Relaxed structures from a DFT study of interstitial Ag in Bi2Se3 (R-3m)

They can include metastable forms and reference structures, such as a clean host or a free molecule. Learned potentials proposed many of the starting structures, and made any amorphous part.

A periodic cell (AgBi20Se30, charge +1), relaxed in r2SCAN+rVV10:
51
Lattice="-10.3616 3.5894 0 -4.1447 -4.7858 -9.76 -6.217 -5.9823 9.76" pbc="T T T"
Bi -12.439 -2.415 -7.875
Bi -8.327 -2.334 -7.845
Se -6.202 -3.55 -6.363
Se -12.456 0.027 -6.377
Se -14.487 -3.572 -6.269
Se -10.364 -3.545 -6.281
Ag -4.139 -2.379 -4.888
Se -16.602 -4.767 -3.524
Se -12.439 -4.759 -3.516
Se -8.284 -4.769 -3.524
Se -10.36 -1.204 -3.508
Se -14.496 -1.185 -3.425
Se -6.184 -1.186 -3.406
Bi -18.67 -5.969 -1.975
Bi -10.367 -5.951 -1.981
Bi -6.244 -5.964 -1.956
Bi -14.533 -5.937 -1.986
Bi -12.395 -2.389 -1.924
Bi -8.302 -2.406 -1.924
Bi -10.317 1.174 -1.939
Bi -4.13 -2.366 -1.705
Se -16.584 -7.147 -0.012
Se -12.461 -7.136 -0.049
Se -8.275 -7.145 -0.038
Se -14.523 -3.563 -0.007
Se -10.338 -3.576 -0.018
Se -6.225 -3.582 0.014
Se -12.402 -0.004 0.025
Se -8.275 0.008 -0.011
Se -4.131 0.039 0.016
Bi -10.367 -8.364 1.685
Bi -12.464 -4.751 1.897
Bi -8.258 -4.77 1.933
Bi -16.557 -4.732 1.9
Bi -2.044 -1.217 1.929
Bi -14.491 -1.191 1.96
Bi -10.33 -1.202 1.961
Bi -6.193 -1.172 1.953
Se -10.368 -5.959 3.405
Se -6.214 -5.958 3.501
Se -14.501 -5.938 3.477
Se -12.419 -2.381 3.495
Se -8.261 -2.374 3.501
Se -4.124 -2.364 3.493
Se -10.373 -3.567 6.246
Se -6.231 -3.582 6.244
Se -8.296 -7.181 6.338
Se -14.495 -3.592 6.257
Bi -8.311 -4.732 7.807
Bi -12.42 -4.726 7.852
Se -6.222 -5.982 9.723

A periodic cell (AgBi20Se30, charge -1), relaxed in r2SCAN+rVV10:
51
Lattice="-10.3616 3.5894 0 -4.1447 -4.7858 -9.76 -6.217 -5.9823 9.76" pbc="T T T"
Se -14.407 -1.225 -9.679
Bi -12.448 -2.398 -7.781
Bi -8.291 -2.395 -7.74
Se -14.501 -3.566 -6.211
Se -10.307 -3.57 -6.173
Se -6.195 -3.588 -6.211
Se -12.434 -0.033 -6.245
Se -2.101 -1.651 -3.572
Se -16.534 -4.754 -3.365
Se -12.416 -4.809 -3.424
Se -8.261 -4.752 -3.378
Se -14.527 -1.24 -3.382
Se -10.352 -1.231 -3.376
Se -6.216 -1.203 -3.412
Bi -18.649 -5.968 -1.852
Bi -14.504 -6.011 -1.865
Bi -10.33 -5.989 -1.861
Bi -6.217 -5.974 -1.813
Bi -12.432 -2.421 -1.846
Bi -8.275 -2.377 -1.819
Bi -4.153 -2.409 -1.847
Bi -10.386 1.191 -1.84
Se -16.54 -7.186 0.065
Se -8.289 -7.183 0.091
Se -12.402 -7.073 0.118
Se -14.503 -3.593 0.093
Se -10.365 -3.584 0.089
Se -6.25 -3.574 0.103
Se -12.464 -0.003 0.075
Se -8.288 -0.01 0.08
Se -4.231 -0.035 0.098
Bi -10.358 -8.387 1.989
Bi -16.563 -4.812 1.988
Bi -12.446 -4.804 2.033
Bi -8.286 -4.764 1.997
Bi -14.506 -1.189 1.976
Bi -10.369 -1.189 1.987
Bi -6.183 -1.151 2.03
Bi -2.051 -1.2 1.973
Se -10.371 -6.002 3.545
Se -6.218 -5.998 3.534
Se -12.477 -2.307 3.527
Se -4.075 -2.335 3.521
Se -14.519 -5.987 3.583
Se -8.337 -2.378 3.559
Se -10.779 -3.38 6.145
Bi -8.277 -4.782 6.212
Se -5.785 -3.373 6.153
Se -14.57 -3.602 6.358
Bi -12.447 -4.766 7.902
Ag -8.312 -4.755 8.931

A periodic cell (AgBi20Se30, atomic moments summing to 0.7 μB), relaxed in r2SCAN+rVV10:
51
Lattice="-10.3616 3.5894 0 -4.1447 -4.7858 -9.76 -6.217 -5.9823 9.76" pbc="T T T"
Se -14.423 -1.216 -9.698
Bi -12.426 -2.416 -7.761
Bi -8.278 -2.388 -7.73
Se -14.51 -3.578 -6.206
Se -10.326 -3.575 -6.18
Se -6.194 -3.584 -6.203
Se -12.436 -0.041 -6.236
Se -2.089 -1.636 -3.535
Se -16.539 -4.756 -3.376
Se -12.423 -4.802 -3.424
Se -8.269 -4.759 -3.385
Se -14.534 -1.233 -3.394
Se -10.35 -1.232 -3.388
Se -6.213 -1.199 -3.416
Bi -10.343 -5.967 -1.85
Bi -12.443 -2.406 -1.859
Bi -18.63 -5.98 -1.847
Bi -14.497 -5.971 -1.845
Bi -6.223 -5.977 -1.827
Bi -8.279 -2.383 -1.837
Bi -4.174 -2.414 -1.842
Bi -10.359 1.169 -1.826
Se -16.555 -7.178 0.081
Se -8.29 -7.189 0.088
Se -12.413 -7.096 0.102
Se -14.502 -3.581 0.105
Se -10.371 -3.583 0.081
Se -6.231 -3.569 0.095
Se -12.457 -0.012 0.097
Se -8.296 -0.014 0.088
Se -4.208 -0.017 0.07
Bi -8.287 -4.778 1.948
Bi -10.35 -8.394 1.99
Bi -16.578 -4.813 1.999
Bi -12.454 -4.767 2.027
Bi -14.509 -1.17 1.989
Bi -10.385 -1.189 2.003
Bi -6.19 -1.172 2.02
Bi -2.047 -1.195 1.979
Se -10.353 -5.98 3.538
Se -6.235 -5.982 3.544
Se -4.09 -2.331 3.532
Se -14.508 -5.976 3.581
Se -8.303 -2.392 3.556
Se -12.479 -2.323 3.552
Bi -8.276 -4.799 6.074
Se -10.742 -3.388 6.204
Se -5.823 -3.387 6.189
Se -14.564 -3.606 6.363
Bi -12.462 -4.785 7.917
Ag -8.283 -4.767 8.918

A periodic cell (AgBi38Se57, charge +1), relaxed in r2SCAN+rVV10:
96
Lattice="-4.1447 9.5717 -9.76 -14.5063 3.5894 0 -4.1447 11.9646 9.76" pbc="T T T"
Se -4.143 9.571 -9.738
Bi -6.201 8.381 -7.774
Bi -16.579 11.96 -7.819
Bi -12.437 11.958 -7.815
Bi -8.287 11.985 -7.783
Se -14.504 10.769 -6.258
Se -16.571 14.366 -6.278
Se -12.441 14.37 -6.279
Se -8.305 14.385 -6.268
Se -4.128 7.169 -6.243
Se -10.365 10.785 -6.24
Se -6.205 10.791 -6.247
Se -10.375 5.962 -3.512
Se -6.215 5.968 -3.519
Se -16.582 9.573 -3.5
Se -12.452 9.584 -3.516
Se -8.295 9.576 -3.525
Se -4.139 9.579 -3.525
Se -14.523 13.187 -3.506
Se -10.365 13.191 -3.506
Se -6.211 13.179 -3.519
Se -16.566 16.77 -3.505
Se -8.285 16.756 -3.479
Se -12.429 16.768 -3.406
Bi -8.293 4.768 -1.976
Bi -10.38 8.372 -1.984
Bi -6.213 8.372 -1.986
Bi -12.454 11.991 -1.976
Bi -8.289 11.977 -1.98
Bi -18.642 15.567 -1.982
Bi -12.439 4.779 -1.927
Bi -4.143 4.794 -1.945
Bi -14.507 8.382 -1.939
Bi -16.593 11.967 -1.95
Bi -10.323 15.549 -1.899
Bi -14.535 15.556 -1.915
Bi -6.211 15.554 -1.934
Bi -16.596 19.134 -1.898
Bi -8.253 19.126 -1.891
Bi -12.422 19.147 -1.677
Se -8.293 7.164 -0.053
Se -10.382 10.781 -0.054
Se -10.357 3.581 -0.002
Se -6.218 3.59 0.001
Se -2.078 3.599 0.003
Se -12.436 7.182 -0.02
Se -4.152 7.187 -0.023
Se -14.516 10.782 -0.016
Se -6.201 10.78 -0.049
Se -16.587 14.367 -0.004
Se -12.445 14.365 0.002
Se -8.28 14.353 -0.001
Se -18.645 17.939 0.006
Se -20.715 21.525 0.017
Se -16.573 21.53 0.024
Se -14.524 17.937 0.05
Se -10.343 17.936 0.055
Se -12.432 21.553 0.054
Bi -8.302 9.57 1.678
Bi -10.366 5.949 1.895
Bi -14.502 5.992 1.928
Bi -6.234 5.956 1.897
Bi -16.593 9.588 1.925
Bi -12.472 9.592 1.893
Bi -4.129 9.583 1.9
Bi -14.514 13.164 1.935
Bi -10.401 13.169 1.9
Bi -6.189 13.161 1.915
Bi -16.589 16.74 1.983
Bi -12.435 16.742 1.981
Bi -8.271 16.727 1.977
Bi -18.639 20.339 1.952
Bi -14.512 20.346 1.987
Se -10.355 8.388 3.398
Se -6.237 8.383 3.403
Se -8.296 11.948 3.406
Se -14.511 8.398 3.476
Se -16.592 11.972 3.485
Se -12.44 11.962 3.48
Se -18.665 15.536 3.506
Se -14.514 15.539 3.52
Se -10.36 15.526 3.507
Se -6.203 15.53 3.507
Se -16.587 19.139 3.526
Se -12.431 19.141 3.526
Ag -8.289 9.572 4.881
Se -14.493 10.762 6.276
Se -16.576 14.337 6.286
Se -12.42 14.332 6.268
Se -8.284 14.347 6.279
Se -18.66 17.94 6.28
Se -10.343 10.761 6.358
Se -6.225 10.757 6.364
Bi -14.494 13.147 7.835
Bi -10.346 13.188 7.863
Bi -6.214 13.197 7.865

A periodic cell (AgBi20Se30, charge +1), relaxed in r2SCAN+rVV10:
51
Lattice="-10.3616 3.5894 0 -4.1447 -4.7858 -9.76 -6.217 -5.9823 9.76" pbc="T T T"
Bi -12.411 -2.498 -7.938
Bi -8.296 -2.399 -7.814
Se -14.467 -3.586 -6.292
Se -10.361 -3.591 -6.276
Se -6.21 -3.58 -6.272
Se -12.433 -0.131 -6.34
Se -16.592 -4.802 -3.526
Se -12.441 -4.783 -3.514
Se -8.307 -4.811 -3.54
Se -14.523 -1.188 -3.489
Se -10.359 -1.186 -3.51
Se -6.201 -1.219 -3.492
Bi -14.526 -5.968 -1.993
Bi -10.367 -5.978 -1.951
Bi -6.256 -5.994 -1.977
Bi -12.44 -2.376 -1.983
Bi -8.301 -2.423 -1.988
Bi -18.657 -5.975 -1.937
Bi -10.236 1.135 -1.852
Bi -4.241 -2.438 -1.827
Se -20.709 -7.167 0.009
Se -16.561 -7.176 -0.016
Se -8.304 -7.174 -0.017
Se -12.435 -7.142 0.014
Se -14.535 -3.576 -0.031
Se -10.35 -3.581 -0.02
Se -6.267 -3.619 0.007
Se -8.235 -0.065 -0.003
Se -12.409 -0.007 0.01
Se -4.149 0 0.027
Bi -12.511 -4.713 1.822
Bi -14.428 -1.148 1.836
Bi -10.407 -8.401 1.877
Bi -16.554 -4.819 1.866
Bi -8.316 -4.739 1.898
Bi -2.047 -1.195 1.945
Bi -10.343 -1.215 1.958
Bi -6.169 -1.218 1.982
Se -10.49 -5.898 3.446
Se -6.114 -5.921 3.439
Se -14.5 -5.946 3.453
Se -12.446 -2.37 3.462
Se -8.275 -2.395 3.508
Se -4.101 -2.405 3.499
Ag -8.31 -7.176 4.096
Se -14.501 -3.615 6.279
Se -10.345 -3.598 6.257
Se -6.235 -3.607 6.279
Se -8.282 -7.195 6.625
Bi -12.4 -4.794 7.806
Bi -8.295 -4.678 7.924

A periodic cell (AgBi20Se30, charge +1), relaxed in HSE06:
51
Lattice="-10.3616 3.5894 0 -4.1447 -4.7858 -9.76 -6.217 -5.9823 9.76" pbc="T T T"
Bi -12.437 -2.411 -7.882
Bi -8.316 -2.327 -7.855
Se -6.199 -3.549 -6.4
Se -12.46 0.032 -6.417
Se -14.482 -3.578 -6.313
Se -10.355 -3.546 -6.33
Ag -4.14 -2.378 -4.889
Se -16.599 -4.761 -3.482
Se -12.44 -4.759 -3.473
Se -8.293 -4.775 -3.474
Se -10.358 -1.21 -3.45
Se -14.497 -1.182 -3.4
Se -6.183 -1.188 -3.368
Bi -18.667 -5.965 -1.967
Bi -10.376 -5.951 -1.966
Bi -14.532 -5.936 -1.97
Bi -6.238 -5.954 -1.945
Bi -12.405 -2.385 -1.914
Bi -8.296 -2.405 -1.909
Bi -10.326 1.171 -1.929
Bi -4.137 -2.37 -1.691
Se -16.583 -7.152 -0.014
Se -12.455 -7.138 -0.047
Se -8.277 -7.146 -0.04
Se -14.52 -3.566 -0.003
Se -10.34 -3.575 -0.019
Se -6.224 -3.582 0.018
Se -12.404 -0.001 0.024
Se -8.277 0.011 -0.009
Se -4.134 0.035 0.016
Bi -10.366 -8.364 1.67
Bi -12.454 -4.759 1.887
Bi -8.26 -4.775 1.923
Bi -16.56 -4.737 1.885
Bi -14.487 -1.188 1.943
Bi -10.326 -1.206 1.948
Bi -6.194 -1.179 1.944
Bi -2.038 -1.217 1.922
Se -10.362 -5.962 3.374
Se -14.501 -5.928 3.431
Se -12.422 -2.382 3.445
Se -6.206 -5.956 3.451
Se -8.261 -2.379 3.46
Se -4.122 -2.364 3.454
Se -14.505 -3.595 6.306
Se -10.377 -3.564 6.29
Se -6.231 -3.579 6.284
Se -8.302 -7.18 6.379
Bi -8.315 -4.725 7.816
Bi -12.424 -4.728 7.858
Se -6.221 -5.981 9.719

A periodic cell (AgBi20Se30, net moment 1 μB), relaxed in HSE06:
51
Lattice="-10.3616 3.5894 0 -4.1447 -4.7858 -9.76 -6.217 -5.9823 9.76" pbc="T T T"
Bi -12.438 -2.416 -7.892
Bi -8.322 -2.332 -7.859
Se -6.203 -3.548 -6.412
Se -12.463 0.031 -6.431
Se -14.489 -3.58 -6.325
Se -10.371 -3.549 -6.336
Ag -4.139 -2.378 -4.89
Se -16.602 -4.764 -3.468
Se -12.447 -4.762 -3.458
Se -8.295 -4.773 -3.465
Se -14.5 -1.176 -3.375
Se -10.356 -1.206 -3.445
Se -6.179 -1.189 -3.352
Bi -18.67 -5.965 -1.952
Bi -10.375 -5.953 -1.954
Bi -14.536 -5.933 -1.957
Bi -6.247 -5.958 -1.935
Bi -12.401 -2.387 -1.903
Bi -8.303 -2.406 -1.902
Bi -10.322 1.173 -1.925
Bi -4.133 -2.363 -1.691
Se -16.591 -7.148 -0.01
Se -12.467 -7.137 -0.044
Se -8.28 -7.145 -0.038
Se -14.52 -3.561 -0.004
Se -10.34 -3.579 -0.02
Se -6.22 -3.584 0.015
Se -12.394 -0.003 0.022
Se -8.269 0.007 -0.014
Se -4.128 0.042 0.016
Bi -10.365 -8.367 1.67
Bi -12.457 -4.753 1.878
Bi -8.253 -4.773 1.913
Bi -16.557 -4.734 1.877
Bi -14.484 -1.188 1.931
Bi -10.325 -1.207 1.933
Bi -6.19 -1.176 1.93
Bi -2.042 -1.218 1.911
Se -10.362 -5.965 3.353
Se -6.204 -5.956 3.441
Se -14.503 -5.934 3.42
Se -12.413 -2.378 3.435
Se -8.259 -2.377 3.444
Se -4.124 -2.365 3.44
Se -14.49 -3.591 6.313
Se -10.371 -3.56 6.301
Se -6.23 -3.579 6.298
Se -8.295 -7.182 6.388
Bi -8.313 -4.728 7.825
Bi -12.421 -4.725 7.869
Se -6.226 -5.986 9.72

A periodic cell (AgBi20Se30, charge -1), relaxed in HSE06:
51
Lattice="-10.3616 3.5894 0 -4.1447 -4.7858 -9.76 -6.217 -5.9823 9.76" pbc="T T T"
Se -14.393 -1.232 -9.667
Bi -12.44 -2.393 -7.783
Bi -8.283 -2.401 -7.75
Se -14.501 -3.56 -6.26
Se -6.187 -3.594 -6.258
Se -12.43 -0.022 -6.277
Se -10.298 -3.571 -6.215
Se -2.107 -1.649 -3.565
Se -12.414 -4.814 -3.368
Se -6.218 -1.202 -3.365
Se -16.54 -4.758 -3.33
Se -8.269 -4.761 -3.335
Se -14.527 -1.235 -3.333
Se -10.361 -1.236 -3.34
Bi -14.518 -6.012 -1.857
Bi -10.326 -5.997 -1.846
Bi -6.22 -5.975 -1.805
Bi -18.654 -5.949 -1.844
Bi -12.435 -2.419 -1.833
Bi -8.279 -2.379 -1.81
Bi -4.146 -2.403 -1.84
Bi -10.396 1.188 -1.842
Se -16.539 -7.186 0.072
Se -8.29 -7.181 0.093
Se -12.403 -7.067 0.125
Se -14.502 -3.592 0.098
Se -10.367 -3.582 0.09
Se -6.254 -3.576 0.105
Se -12.466 -0.005 0.076
Se -8.287 -0.008 0.085
Se -4.239 -0.038 0.104
Bi -10.353 -8.379 1.982
Bi -16.568 -4.806 1.977
Bi -12.434 -4.808 2.02
Bi -8.289 -4.768 1.984
Bi -14.495 -1.196 1.971
Bi -10.365 -1.195 1.981
Bi -6.182 -1.156 2.019
Bi -2.061 -1.205 1.966
Se -14.518 -5.987 3.526
Se -10.363 -5.995 3.522
Se -6.227 -5.992 3.498
Se -8.339 -2.393 3.528
Se -12.467 -2.314 3.495
Se -4.085 -2.339 3.49
Bi -8.28 -4.78 6.207
Se -10.78 -3.375 6.154
Se -5.785 -3.364 6.164
Se -14.567 -3.591 6.407
Bi -12.445 -4.757 7.908
Ag -8.301 -4.763 8.942

A periodic cell (AgBi20Se30, net moment 1 μB), relaxed in HSE06:
51
Lattice="-10.3616 3.5894 0 -4.1447 -4.7858 -9.76 -6.217 -5.9823 9.76" pbc="T T T"
Se -14.415 -1.22 -9.688
Bi -12.411 -2.407 -7.768
Bi -8.275 -2.388 -7.746
Se -14.506 -3.572 -6.261
Se -6.193 -3.587 -6.254
Se -12.434 -0.028 -6.269
Se -10.316 -3.575 -6.222
Se -2.092 -1.627 -3.52
Se -12.43 -4.804 -3.367
Se -6.221 -1.198 -3.362
Se -16.544 -4.76 -3.34
Se -8.276 -4.772 -3.344
Se -14.528 -1.229 -3.343
Se -10.36 -1.228 -3.348
Bi -18.63 -5.976 -1.835
Bi -14.51 -5.973 -1.828
Bi -10.347 -5.966 -1.833
Bi -6.223 -5.978 -1.823
Bi -12.441 -2.405 -1.843
Bi -8.292 -2.389 -1.828
Bi -4.17 -2.408 -1.831
Bi -10.364 1.174 -1.822
Se -16.554 -7.177 0.084
Se -8.289 -7.187 0.088
Se -12.413 -7.092 0.106
Se -14.501 -3.581 0.109
Se -10.372 -3.581 0.083
Se -6.234 -3.571 0.095
Se -12.456 -0.015 0.099
Se -8.295 -0.012 0.09
Se -4.216 -0.022 0.076
Bi -8.291 -4.778 1.933
Bi -10.347 -8.389 1.981
Bi -16.578 -4.818 1.986
Bi -12.444 -4.768 2.014
Bi -14.5 -1.174 1.984
Bi -10.381 -1.198 1.996
Bi -6.19 -1.177 2.014
Bi -2.056 -1.202 1.971
Se -14.502 -5.976 3.528
Se -10.342 -5.976 3.505
Se -6.248 -5.98 3.501
Se -8.304 -2.405 3.525
Se -12.471 -2.33 3.521
Se -4.096 -2.334 3.504
Bi -8.278 -4.794 6.054
Se -10.737 -3.385 6.221
Se -5.826 -3.384 6.212
Se -14.557 -3.606 6.408
Bi -12.456 -4.775 7.933
Ag -8.282 -4.771 8.92

A periodic cell (AgBi20Se30, charge +1), relaxed in DD-RSH-CAM:
51
Lattice="-10.3616 3.5894 0 -4.1447 -4.7858 -9.76 -6.217 -5.9823 9.76" pbc="T T T"
Bi -12.436 -2.414 -7.881
Bi -8.32 -2.325 -7.853
Se -6.205 -3.552 -6.398
Se -12.454 0.029 -6.416
Se -14.482 -3.577 -6.298
Se -10.355 -3.545 -6.314
Ag -4.14 -2.378 -4.889
Se -16.6 -4.763 -3.498
Se -12.44 -4.76 -3.489
Se -8.294 -4.776 -3.489
Se -10.359 -1.211 -3.465
Se -14.497 -1.19 -3.403
Se -6.189 -1.185 -3.37
Bi -18.668 -5.965 -1.973
Bi -10.376 -5.952 -1.971
Bi -14.532 -5.936 -1.976
Bi -6.241 -5.957 -1.948
Bi -12.402 -2.388 -1.916
Bi -8.3 -2.407 -1.911
Bi -10.323 1.169 -1.931
Bi -4.137 -2.37 -1.688
Se -16.584 -7.148 -0.015
Se -12.457 -7.135 -0.047
Se -8.276 -7.146 -0.04
Se -14.519 -3.564 -0.006
Se -10.341 -3.577 -0.017
Se -6.225 -3.582 0.018
Se -12.401 -0.004 0.024
Se -8.276 0.008 -0.008
Se -4.134 0.038 0.017
Bi -10.366 -8.364 1.667
Bi -12.457 -4.756 1.889
Bi -8.257 -4.772 1.926
Bi -16.557 -4.735 1.887
Bi -14.487 -1.187 1.948
Bi -6.194 -1.179 1.949
Bi -2.039 -1.221 1.923
Bi -10.326 -1.206 1.954
Se -10.362 -5.954 3.377
Se -14.5 -5.927 3.446
Se -6.206 -5.956 3.466
Se -12.422 -2.381 3.461
Se -8.261 -2.377 3.476
Se -4.122 -2.363 3.471
Se -14.505 -3.596 6.29
Se -10.378 -3.565 6.275
Se -6.231 -3.58 6.267
Se -8.296 -7.176 6.378
Bi -8.314 -4.721 7.815
Bi -12.425 -4.725 7.857
Se -6.221 -5.984 9.718

A periodic cell (AgBi20Se30, net moment 1 μB), relaxed in DD-RSH-CAM:
51
Lattice="-10.3616 3.5894 0 -4.1447 -4.7858 -9.76 -6.217 -5.9823 9.76" pbc="T T T"
Bi -12.438 -2.42 -7.89
Bi -8.326 -2.33 -7.856
Se -6.209 -3.551 -6.411
Se -12.458 0.028 -6.431
Se -14.489 -3.579 -6.31
Se -10.37 -3.548 -6.32
Ag -4.139 -2.378 -4.89
Se -16.603 -4.765 -3.484
Se -12.447 -4.763 -3.473
Se -8.296 -4.774 -3.479
Se -10.358 -1.206 -3.459
Se -14.501 -1.183 -3.376
Se -6.185 -1.187 -3.353
Bi -18.671 -5.964 -1.958
Bi -10.375 -5.953 -1.959
Bi -14.536 -5.933 -1.963
Bi -6.25 -5.961 -1.938
Bi -12.399 -2.391 -1.906
Bi -8.306 -2.408 -1.904
Bi -10.318 1.171 -1.927
Bi -4.133 -2.363 -1.688
Se -16.593 -7.144 -0.011
Se -12.469 -7.134 -0.044
Se -8.279 -7.145 -0.039
Se -14.519 -3.559 -0.006
Se -10.341 -3.581 -0.018
Se -6.22 -3.584 0.016
Se -12.391 -0.006 0.022
Se -8.267 0.004 -0.013
Se -4.129 0.045 0.017
Bi -10.366 -8.366 1.666
Bi -8.25 -4.771 1.916
Bi -16.553 -4.732 1.88
Bi -12.46 -4.75 1.881
Bi -14.484 -1.187 1.937
Bi -10.325 -1.207 1.939
Bi -6.19 -1.176 1.936
Bi -2.043 -1.222 1.913
Se -10.361 -5.958 3.354
Se -14.502 -5.934 3.433
Se -6.202 -5.956 3.456
Se -12.413 -2.377 3.45
Se -8.258 -2.375 3.46
Se -4.124 -2.364 3.457
Se -14.49 -3.592 6.298
Se -10.371 -3.561 6.286
Se -6.23 -3.58 6.281
Se -8.29 -7.179 6.388
Bi -8.312 -4.724 7.824
Bi -12.421 -4.721 7.867
Se -6.226 -5.989 9.719

A periodic cell (AgBi20Se30, charge -1), relaxed in DD-RSH-CAM:
51
Lattice="-10.3616 3.5894 0 -4.1447 -4.7858 -9.76 -6.217 -5.9823 9.76" pbc="T T T"
Se -14.387 -1.237 -9.664
Bi -12.434 -2.396 -7.775
Bi -8.286 -2.399 -7.742
Se -12.43 -0.022 -6.261
Se -14.499 -3.56 -6.245
Se -10.294 -3.574 -6.196
Se -6.187 -3.591 -6.244
Se -2.106 -1.651 -3.574
Se -12.414 -4.814 -3.385
Se -10.361 -1.238 -3.355
Se -6.218 -1.204 -3.381
Se -16.54 -4.758 -3.345
Se -8.271 -4.761 -3.35
Se -14.527 -1.236 -3.348
Bi -14.516 -6.008 -1.859
Bi -18.651 -5.953 -1.846
Bi -10.326 -5.993 -1.849
Bi -6.22 -5.975 -1.809
Bi -12.436 -2.418 -1.838
Bi -8.28 -2.379 -1.815
Bi -4.15 -2.406 -1.841
Bi -10.391 1.186 -1.843
Se -16.538 -7.186 0.069
Se -8.289 -7.18 0.093
Se -12.404 -7.062 0.129
Se -14.502 -3.592 0.097
Se -10.366 -3.581 0.089
Se -6.255 -3.576 0.104
Se -12.466 -0.003 0.075
Se -8.287 -0.01 0.084
Se -4.246 -0.04 0.108
Bi -10.35 -8.378 1.988
Bi -16.568 -4.807 1.981
Bi -12.435 -4.802 2.028
Bi -8.289 -4.768 1.988
Bi -14.496 -1.195 1.975
Bi -10.367 -1.192 1.983
Bi -6.187 -1.158 2.026
Bi -2.061 -1.208 1.973
Se -14.517 -5.984 3.542
Se -10.363 -5.993 3.534
Se -6.228 -5.992 3.513
Se -8.346 -2.39 3.54
Se -12.467 -2.308 3.512
Se -4.088 -2.338 3.505
Se -10.779 -3.378 6.145
Bi -8.277 -4.784 6.171
Se -5.784 -3.366 6.154
Se -14.567 -3.592 6.389
Bi -12.448 -4.76 7.906
Ag -8.301 -4.765 8.93

A periodic cell (AgBi20Se30, net moment 1 μB), relaxed in DD-RSH-CAM:
51
Lattice="-10.3616 3.5894 0 -4.1447 -4.7858 -9.76 -6.217 -5.9823 9.76" pbc="T T T"
Se -14.409 -1.224 -9.684
Bi -12.408 -2.409 -7.762
Bi -8.276 -2.386 -7.738
Se -12.434 -0.028 -6.254
Se -14.504 -3.573 -6.246
Se -10.314 -3.577 -6.204
Se -6.193 -3.585 -6.24
Se -2.091 -1.633 -3.527
Se -16.545 -4.761 -3.353
Se -12.43 -4.804 -3.384
Se -8.277 -4.773 -3.358
Se -14.528 -1.23 -3.358
Se -10.36 -1.229 -3.362
Se -6.22 -1.198 -3.378
Bi -18.628 -5.979 -1.837
Bi -14.508 -5.971 -1.832
Bi -10.348 -5.964 -1.836
Bi -6.222 -5.978 -1.827
Bi -12.442 -2.405 -1.848
Bi -8.291 -2.39 -1.833
Bi -4.173 -2.409 -1.832
Bi -10.362 1.173 -1.823
Se -16.553 -7.178 0.084
Se -8.289 -7.186 0.088
Se -12.413 -7.085 0.112
Se -14.502 -3.58 0.108
Se -10.372 -3.581 0.082
Se -6.235 -3.571 0.095
Se -12.455 -0.014 0.099
Se -8.295 -0.014 0.089
Se -4.222 -0.025 0.082
Bi -8.291 -4.777 1.937
Bi -10.345 -8.39 1.985
Bi -16.577 -4.82 1.99
Bi -12.445 -4.764 2.02
Bi -14.5 -1.172 1.986
Bi -10.382 -1.197 2
Bi -6.193 -1.178 2.02
Bi -2.055 -1.203 1.977
Se -14.501 -5.973 3.545
Se -10.345 -5.975 3.515
Se -6.246 -5.981 3.511
Se -8.308 -2.402 3.539
Se -12.473 -2.323 3.537
Se -4.097 -2.332 3.519
Bi -8.277 -4.795 6.023
Se -10.742 -3.384 6.209
Se -5.82 -3.384 6.201
Se -14.558 -3.608 6.393
Bi -12.458 -4.776 7.93
Ag -8.282 -4.771 8.908
